yttrium aluminum indium nitride (Y2AlInN4) [R3m] by DFT (PBEsol) → mass per unit volume 6.296 g/cm³, mean nearest-neighbour (NN) spacing 2.282 Å, unit-cell parameter a 3.289 Å, unit-cell parameter c 31.72 Å, mean distance d_avg of the 6 nearest atoms from the Al site 2.191 Å
Al3PAs2 [P3m1] by PBE+D3(BJ) → elastic constant C13 38.80 GPa, elastic constant C33 153.7 GPa, elastic constant C44 38.53 GPa, VRH Poisson's ratio 0.261, Vickers hardness (empirical model) 6.615 GPa, polycrystalline longitudinal sound velocity 6.405 km/s
LaTeCl [P63mc] by PBE+D3(BJ) (remark: doubtful) → atomic volume 32.7 Å^3/atom
aluminum niobium oxide (AlNbO4) [P-4m2], constrained to the GaNbO4 lattice by GW (G₀W₀@PBE) → theoretical band-gap energy 3.47 eV
Hf2N2IBr, sheet by DFT (PBE) → mean 2D Young's modulus 139.0 N/m
cubic Ti2C by DFT (r2SCAN) → density of states within about 0.4 eV of the Fermi energy 0.492 states/eV per atom
CuPt-ordered Ga2PAs, +1.5% biaxial strain parallel to (11-20) by HSE06@PBE → theoretical band-gap energy 1.53 eV [observed: unstrained Ga2PAs (alloy, F-43m): band gap 2.0 eV (300 K)]
chromium molybdenum oxide (CrMoO6) [P21/m] by revTPSS → conduction-band effective mass 1.56 m₀
BaBrI [F-43m] by DFT (PBEsol) → theoretical band-gap energy 3.98 eV [observed: BaBrI (Pnma): optical gap 5.3 eV (78 K)]
AgMg2GaSe4 [Pmn21] by optB86b-vdW → directionally averaged hole effective mass (harmonic mean) 0.489 m₀
cadmium cobalt oxide (CdCoO2) [Pmmm] by SevenNet-l3i5 (machine-learned potential) → atomic volume 12.0 Å^3/atom
alpha-quartz SiO2 [P3121] by AM05 → total energy with respect to the P6222 structure -16.03 meV atom⁻¹
cubic ZnS, -0.5% biaxial strain parallel to (001) by CHGNet 0.3.0 (machine-learned potential) → strain energy Es 0.197 meV atom⁻¹, ⟨σ∥⟩ (tension positive) -0.434 GPa
Li-Ni-Ga compound Li2Ni3Ga [R-3m], +1% biaxial strain parallel to (10-10) by PET-OMat-S (machine-learned potential) → strain energy Es 1.479 meV atom⁻¹, ⟨σ∥⟩ (tension positive) 1.774 GPa
anti-Ruddlesden-Popper Ca4Sb2O, -2% biaxial strain parallel to (001) by PBE+D4 → atomic volume 24.7 Å^3/atom [observed: unstrained Ca4Sb2O (I4/mmm): volume 25.53 Å³/atom (diffraction)]
Al5P4Bi [I-4] by DFT (PBEsol) → enthalpy of formation -0.40 eV atom⁻¹